DFT results

1. AuLi (Pm-3m, no. 221), lattice parameters set to AuMg values: PBE density of states within about 0.2 eV of the Fermi energy 0.222 states/eV per atom, avg. Fermi velocity vF 10.97 10⁵ m/s, C11 17.58 GPa, C12 22.21 GPa, C44 22.60 GPa
2. beta-cobalt, external pressure of 5 GPa: PBE density of states within about 0.2 eV of the Fermi energy 1.165 states/eV per atom, avg. Fermi velocity vF 3.725 10⁵ m/s, spin polarization around the Fermi energy -74.42 %, largest local magnetic moment (spin contribution) 1.631 Bohr magnetons, Drude ħω_p (rms average over x, y and z) 7.501 eV, ρ × λ (directional average) 4.489 10⁻¹⁶ Ω m² [measured: Co (P63/mmc): product of resistivity and mean free path = 12.2 10⁻¹⁶ Ω m² (film, by Fuchs' model, Fuchs-Sondheimer fit of resistivity against thickness); Co (P63/mmc) at ambient pressure: plasma energy = 3.97 eV (Drude fit by eye to infrared optical constants); Co (cubic close-packed (fcc), nanocrystalline, Fm-3m): ordered moment = 1.8 μB (film, 21.6 nm, for Co, 300 K, SQUID magnetometry)]
3. ordered NbAs0.25P0.75 (C2, no. 5), applied [001]–[010] shear of +1.5%: PBEsol (remark: doubtful) density of states within about 0.2 eV of the Fermi energy 0.125 states/eV per atom
4. HfNb2CN2 (P3m1): r2SCAN density of states within about 0.2 eV of the Fermi energy 0.413 states/eV per atom